DFT results

Crystal; Symmetry; Case; measured; Theory; Remark; Result
LuInSc2Tl4Se8; C2/m; -; -; r2SCAN; -; "min. Se–1NN distance 2.749 angstrom; longest Se–neighbour distance in the first coordination sphere 2.809 angstrom"
Bi2O2ClBr; -; atomically thin sheet, +2% in-plane biaxial strain; -; r2SCAN; -; lowest Γ-point phonon frequency excluding acoustic modes (imaginary reported as negative) 33.33 cm-1
PbHg3Te4; Amm2, No. 38; -; -; HSE06; -; computed energy band gap 0.00 eV
MnPd; P4/mmm, No. 123; -; volume = 14.84 Å³/atom (diffraction); r2SCAN+rVV10; -; mean atomic volume 14.7 Å³ per atom
BAlN2; Pca21; -; -; r2SCAN; -; hole eff. mass (directional harmonic avg.) 0.636 m_0
Mg5Hg2Se7; R3m; -; -; HSE06; -; E_form -1.09 eV/atom
Mo3Ru3AgAl; Pmm2, No. 25; -; -; r2SCAN; -; Debye temperature derived from elastic moduli 346.0 K
RbKLiP; P6_3mc, No. 186; -; -; PBEsol; -; E_form -0.31 eV/atom
C14H18Ag2Cl4N2; C2/m, No. 12; ε_biax = +3% in the (001) plane; -; rVV10; -; m_e* 0.92 m_0
CrNbO3; R-3, No. 148; -; -; WC; doubtful: it includes the strain energy of another functional's geometry; E_form -2.15 eV/atom
LaAgSeTe; R-3m, No. 166; -; -; GAM; -; m_e* 2.99 m_0
CoPtNi4; C2/m, No. 12; -; -; MACE-MPA-0 (machine-learned potential); -; mean atomic volume 11.8 Å³ per atom
YPd2Al3; P6/mmm; on the lattice of UPd2Al3; -; WC; -; D(E) averaged from about 0.2 eV below to about 0.2 eV above E_F 0.417 states/eV per atom
MoSe2; C2/m, No. 12; biaxially strained by +2.25% in the (100) plane, cell otherwise fixed; -; r2SCAN+rVV10; -; "strain energy 14.42 meV per atom; average in-plane normal stress (+ tensile, − compressive) 4.635 GPa"
BaZrO3; Pm-3m, No. 221; with the lattice vectors of BaNpO3; unstrained BaZrO3 (cubic perovskite, Pm-3m): smallest direct gap = 4.86 eV (UV-visible transmittance); TM; -; computed direct band gap 3.253 eV
Li2YScTe4; P2/m; -; -; PBEsol; -; "mass density 5.210 g/cc; nearest-neighbor distance averaged over all atoms 2.945 angstrom; lattice constant a 7.256 angstrom; unit-cell parameter b 4.188 angstrom; lattice parameter c 7.311 angstrom; β angle of the conventional unit cell 109.3 °"
In7Te; Fm-3m, No. 225; +0.8% axial strain in the [111] direction; -; r2SCAN; doubtful: the k-mesh, or the interpolation on it, may be too coarse; mean atomic volume 27.9 Å³ per atom
MgHgZnS3; Imm2, No. 44; -; -; PBEsol; -; m_e* 0.15 m_0
NbRu2Zn; Fm-3m, No. 225; -; -; HSE06; doubtful: it includes the strain energy of another functional's geometry; E_form -0.43 eV/atom
Fe2Pt5Zn; I4/mmm; spins alternating (100) planes; -; PBEsol+SOC; -; magnetization M 0.00 μB per atom
AuCu3; I4/mmm, No. 139; uniaxial [001] strain of +4.5%, laterally clamped; -; PET-OMat-S (machine-learned potential); -; "strain energy 13.22 meV per atom; axial stress under uniaxial loading (tensile positive) 6.768 GPa"
LaAu6Si2; P4/mmm, No. 123; ε_biax = +1.6% in the (001) plane; -; r2SCAN+rVV10; doubtful; strain energy 1.241 meV per atom
Cu2TeBr6; R-3, No. 148; -; -; RS-DDH; -; computed energy band gap 2.17 eV
Ir7Sn; Fm-3m, No. 225; +2.4% axial strain in the [110] direction; -; revTPSS; -; mean atomic volume 14.8 Å³ per atom
Al2B6N5P3; P3m1, No. 156; -; -; HSE06; -; computed energy band gap 1.02 eV
SrCu2GeO4; P3_221, No. 154; -; -; MACE-MPA-0+D3(BJ) (machine-learned potential); -; "G_H 34.32 GPa; modulus of elasticity (Hill average) 89.28 GPa; elastic tensor component C11 116.9 GPa; elastic tensor component C12 51.35 GPa; elastic tensor component C13 54.93 GPa; elastic tensor component C33 115.4 GPa"
UMn2Ge2; I4/mmm, No. 139; ε_biax = +1.2% in the (001) plane; UMn2Ge2 (I4/mmm): net moment = 1.2 μB/atom (roughly, at a low temperature, by pulsed-field magnetisation, on a single crystal); HSE06; -; magnetization M 2.20 μB per atom
Hf3Pt; Cmcm, No. 63; -; -; optB86b-vdW; -; D(E) averaged from about 0.2 eV below to about 0.2 eV above E_F 1.122 states/eV per atom
SrIr3Ga2; P6/mmm, No. 191; -; -; SCAN+rVV10; -; computed energy band gap 0.00 eV
Ge5Si7C4; Pm, No. 6; -1% axial strain in the [001] direction; -; PBEsol; -; "D(E) averaged from about 0.4 eV below to about 0.4 eV above E_F 0.110 states/eV per atom; strain energy 0.828 meV per atom; axial stress under uniaxial loading (tensile positive) -1.590 GPa"
K2NaBi; P63/mmc; -; -; r2SCAN; -; "elastic tensor component C13 5.72 GPa; elastic tensor component C33 26.27 GPa; elastic tensor component C44 7.56 GPa; Poisson's ratio ν_H in the Hill approximation 0.223; polycrystalline longitudinal sound velocity 2.864 km s⁻¹; isotropic aggregate V_S 1.711 km s⁻¹"
Ag2Cd2InGa; Pm, No. 6; -; -; r2SCAN+D3(BJ)-ATM; -; mean atomic volume 19.6 Å³ per atom